First-principles data

trigonal Mg3Zn3S2Te4 (P3m1) by HSE06 → theoretical energy gap 1.48 eV
orthorhombic rubidium silver hydride RbAg2H3 (Immm) by LDA → theoretical energy gap 1.01 eV
Mo (Im-3m), -0.8% biaxial strain in the (110) plane by HSE06 → theoretical energy gap 0.00 eV; vs measured: unstrained Mo (Im-3m): band gap 0 eV (a metal, no gap)
MgAg2TiSe4 (I-4), +2.25% shear strain between [110] and [001] by TPSSh → theoretical energy gap 1.77 eV
cubic TaMn4Ru intermetallic (F-43m), (111) plane strained biaxially by +2% by HISS → theoretical energy gap 0.00 eV
monoclinic lithium lead sulfide Li2Pb2S3 (C2/m) by GW (G0W0@r2SCAN) → theoretical energy gap 1.56 eV
cubic HfRuIrAl intermetallic (F-43m) by M11 → theoretical energy gap 4.34 eV
Cu2ZnSnS4 (I-4), +2% uniaxial strain along [001] by mTASK → theoretical energy gap 1.09 eV
Ti2HfC (P63/mmc) by HSE06 → theoretical energy gap 0.00 eV
orthorhombic TaAlIr3 intermetallic (Cmcm) by HSE06 → theoretical energy gap 0.00 eV
AuPSeS (P1) by vdW-DF3-opt1 → theoretical energy gap 0.00 eV
monoclinic YPb2SbO6 (C2/m), strained +3% in shear between [001] and [010] by PBEsol → theoretical energy gap 2.22 eV
MgLaPtAu (R3m) by BEEF-vdW → theoretical energy gap 0.00 eV
orthorhombic hafnium indium nitride Hf3InN (Pmmm) by SCAN → theoretical energy gap 0.00 eV
rhombohedral ordered Ge0.25Si0.75 (R-3), (0001) plane strained biaxially by +1% by HSE12s → theoretical energy gap 0.00 eV
tetragonal WCo3Al2 intermetallic (P4/mmm), (001) plane strained biaxially by +1.5% by HSE06 → theoretical energy gap 0.00 eV
AgAlTe2 (Pmn21), -1.6% biaxial strain in the (100) plane by rev-vdW-DF2 → theoretical energy gap 0.00 eV; vs measured: unstrained AgAlTe2 (I-42d): band gap 2.3 eV
tetragonal ordered Hf0.5Ti0.5N (I4_1/amd), in the HfZrN2 lattice by AM05 → theoretical energy gap 0.00 eV
orthorhombic ordered CuSn0.5Ge0.5O3 (Pmm2) by HSEsol (remark: not the ground state) → theoretical energy gap 2.28 eV
Y6TeO12 (R-3) by HSEsol → theoretical energy gap 4.97 eV
tetragonal SrCa2NP (P4/mmm) by GLLB-SC → theoretical energy gap 1.95 eV
Cu3Al3SeS5 (P31m) by HSE06 → theoretical energy gap 0.62 eV
tetragonal Ru3PtGeSi3 (P4mm) by PBEsol+DMFT → theoretical energy gap 0.00 eV
trigonal Ta2Si3C5 (P3m1), under uniaxial strain of -2.25% in the [0001] direction, other dimensions fixed by rSCAN → theoretical energy gap 0.00 eV